Simulation summary

ordered LiSbSe1.5S0.5 in Pm; PBE; max. Γ phonon freq. (computed cell) 238.2 cm-1
bcc iron, (111) facet, 9.8 Å film; LDA; vacuum work function 3.86 eV; vs measured: work function = 4.81 eV ((111) face)